Simulation summary

At the DFT-PBEsol level, Mn2BaGe2 (I4/mmm) (ε_biax = -1% in the (001) plane) shows a net spin moment of 0.85 μ_B/atom.

At the SevenNet-0 (machine-learned potential) level, Ru2AlLaO6 (R3) shows a G_Hill of 52.03 GPa, a modulus of elasticity (Hill average) of 141.5 GPa, an elastic stiffness c11 of 254.8 GPa, an elastic stiffness c12 of 161.3 GPa, an elastic stiffness c13 of 120.7 GPa and an elastic stiffness c33 of 213.7 GPa.

According to DFT-PBEsol, Mg4SSe2Te (I-42m) has a directional harmonic mean hole mass ⟨1/mh*⟩⁻¹ of 0.635 m_0.

At the RPA@r2SCAN level, hexagonal LiO (initial structure: P63/mmc) shows a formation energy per atom of -1.60 eV atom⁻¹. Measurements on it find a formation enthalpy of -636 kJ/mol for Li2O2, or -1.65 eV/atom (298 K).

At the HSEsol level, TiZrPb2O6 (P4mm) shows a calculated energy band gap of 2.90 eV.

At the HSE06+D3(BJ) level, TiTe2 (P6_3mc) (using the ZrTe2 cell parameters) (remark: doubtful: the average over energy may be far from the value at the Fermi level itself, and can even change the other way) shows a near-Fermi-level density of states (DOS, window half-width ≈ 0.2 eV) of 0.256 states/eV per atom.

At the DFT-r2SCAN level, Zn3MgPb2S6 (Pm) shows a formation energy per atom of -0.92 eV atom⁻¹.

At the N12 level, In3Al2P3As2 (R3m) (-3.6% biaxial strain in the (0001) plane, other dimensions held) (remark: doubtful) shows a CBM effective mass of 0.10 m_0.

At the DFT-PBEsol level, Zn4S2SeTe (P3m1) (-1% [0001] uniaxial strain) shows a directional harmonic mean hole mass ⟨1/mh*⟩⁻¹ of 0.280 m_0, a strain energy per atom of 0.881 meV per atom and a uniaxial stress σ (positive in tension) of -1.097 GPa.

At the DFT-PBEsol level, Ag2SO3 (P21/c) shows a mean atomic volume of 14.3 Å3/atom. In experiments on it, the volume is 14.69 Å³/atom (diffraction).

At the DFT (LDA) level, Ru8Cu (I4/mmm) shows a near-Fermi-level density of states (DOS, window half-width ≈ 0.2 eV) of 0.897 states/eV per atom.

According to DFT-r2SCAN, Al3Cr4 (I4/mmm) (ε_biax = -1.6% in the (001) plane) (remark: doubtful) has a net spin moment of 0.16 μ_B/atom.

According to DFT-r2SCAN, Sn3As4 (P-43m) (under an applied pressure of 1 GPa) has a directional harmonic mean hole mass ⟨1/mh*⟩⁻¹ of 0.372 m_0.

At the DFT-r2SCAN level, In2Cu5 (Cccm) shows a formation energy per atom of -0.01 eV atom⁻¹.

According to HSE12s, NiCo3Ge4 (C2/m) has a calculated energy band gap of 0.00 eV.

According to PET-OMat-S (machine-learned potential), MnCsC3N3 (Fm-3m) (-2.25% [111] uniaxial strain) has a strain energy per atom of 0.734 meV per atom and a uniaxial stress σ (positive in tension) of -0.703 GPa.

According to DFT-PBEsol, Ti2MgO4 (Cmcm) has a mean atomic volume of 9.6 Å3/atom.

At the r2SCAN+rVV10 level, PbMgBa6O2 (Fm-3m) shows a near-Fermi-level density of states (DOS, window half-width ≈ 0.2 eV) of 0.868 states/eV per atom.

According to DFT-HSE06, Al5As3Se3 (Pmm2) (under an applied pressure of 0.5 GPa) has a length of lattice vector a of 3.937 Å, a b-axis lattice constant of 11.80 Å, a length of lattice vector c of 5.648 Å, a density of 3.777 g/cm3, a mean nearest-neighbour (NN) spacing of 2.395 Å and a shortest As nearest-neighbour distance of 2.436 Å.

According to MACE-MPA-0 (machine-learned potential), Ni3Co2Si10 (Immm) (ε_biax = -1.2% in the (001) plane) has a strain energy per atom of 3.649 meV per atom and a mean biaxial stress (tension positive) of -3.763 GPa.

At the DFT-HSE06 level, RhV4Nb (F-43m) (+3% [001] uniaxial strain) shows a calculated energy band gap of 0.00 eV.

According to MACE-MPA-0 (machine-learned potential), Au5Ag5Pt2 (Pmmm) (-2% [010] uniaxial strain) has a strain energy per atom of 1.206 meV per atom and a uniaxial stress σ (positive in tension) of -1.062 GPa.

At the DFT-HSE06 level, Hf4CO (Cmmm) shows a mean atomic volume of 15.8 Å3/atom.

At the MACE-MPA-0 (machine-learned potential) level, SbGaO2Se (P4mm) (-1.5% biaxial strain in the (001) plane) shows a mean atomic volume of 16.7 Å3/atom.

According to DFT-r2SCAN, IrRuLaAsP (Imm2) has a mean atomic volume of 18.7 Å3/atom.

At the PBEsol+DMFT level, Zn4IrFe (C2/m) shows a long-time d-shell moment in the paramagnet (maximum over sites) of 2.193 Bohr magnetons and a largest instantaneous d-shell magnetic moment of 2.457 Bohr magnetons.

According to DFT-r2SCAN, PbCoGdSi2 (Aem2) (under an applied pressure of 7.5 GPa) has a near-Fermi-level density of states (DOS, window half-width ≈ 0.2 eV) of 0.362 states/eV per atom, an electron spin polarization in an energy window around EF of -0.14 % and a largest on-site spin moment of 6.787 Bohr magnetons.

At the GW (G0W0@HSE06) level, HgBr (I4/mmm) (using the HgCl cell parameters) shows a calculated energy band gap of 3.37 eV.

At the HSE06+D3(BJ) level, TaWSSe3 (C2/m) shows a calculated energy band gap of 0.00 eV.

According to PET-OMat-S (machine-learned potential), Al4NiPt2Ru (Cmmm) (ε_biax = +1% in the (010) plane) has a strain energy per atom of 1.023 meV per atom and a mean biaxial stress (tension positive) of 1.087 GPa.

At the DFT-PBEsol level, RbSiO (I4/mmm) shows a formation energy per atom of -0.96 eV atom⁻¹.

According to DFT-r2SCAN, LaLi3Al2 (P6/mmm) (remark: doubtful) has a mean atomic volume of 21.3 Å3/atom.